Simulation summary

tetragonal NOSb (P-4) | DFT-r2SCAN | mean atomic volume 19.2 Å³ per atom
orthorhombic GeRu6Sn2Zr3 (Immm) | DFT-r2SCAN | largest normal-mode wavenumber at the simulation cell's Brillouin-zone center 248.3 cm⁻¹ | mixing enthalpy with respect to Fm-3m ZrRu2Sn and Fm-3m ZrRu2Ge 10.37 meV atom⁻¹
rhombohedral In3N7Sc4 (R3m) | DFT-r2SCAN | hole effective mass (harmonic mean over directions) 0.432 m_0
tetragonal AgFeS2 (I-4) | PBEsol+SOC | total magnetic moment per atom 0.00 μB per atom
tetragonal Nb2Sb3Ta (I41md) | HISS | mean atomic volume 20.6 Å³ per atom
wurtzite OZn (P63mc), biaxial ε_∥ = -0.8%, (10-10) plane | DFT (LDA) | strain energy 0.968 meV atom⁻¹ | average in-plane stress (tensile positive) -1.612 GPa
tetragonal Al2CO (P-4m2) | TM | hole effective mass (harmonic mean over directions) 0.707 m_0
Pb2SnSe3 (Immm) | DFT-r2SCAN | calculated direct gap E_g,dir 0.194 eV; vs expt.: Pb2SnSe3 (alloy, Fm-3m): band gap = 0.1 eV (film, doped, 2 K, infrared Landau-level magneto-spectroscopy)
orthorhombic ordered Hf0.25Zr1.75Si (Amm2) | DFT-PBEsol | longitudinal wave speed c_L in a polycrystal 6.172 km/s | polycrystalline transverse sound velocity 3.700 km/s | elastic Debye temperature θ_D 458.6 K
Pt4Hg (R-3m) | DFT-r2SCAN | lowest optical phonon frequency at Γ (imaginary shown as negative) 35.34 cm⁻¹
orthorhombic Au2GeSe3 (Imm2) | rev-vdW-DF2 | ΔH_f 0.02 eV atom⁻¹
BaMn2Sb2O (P4/mmm) | DFT-HSE06 | total magnetic moment per atom 0.00 μB per atom
rhombohedral GeNaP (R3m) | DFT-r2SCAN | ΔH_f -0.37 eV atom⁻¹
monoclinic F2O3Sr4 (C2/m) | PET-OMAD-S (machine-learned potential) | bulk modulus K 65 GPa
trigonal BiCsF6Zn (P312) | DFT-r2SCAN | mean atomic volume 20.9 Å³ per atom
alpha-AlLiO2 (R-3m) | RPA@r²SCAN | ΔH_f -3.05 eV atom⁻¹; vs expt.: AlLiO2 (P41212): formation enthalpy = -1190 kJ/mol (298 K, Kubaschewski's thermochemical tables)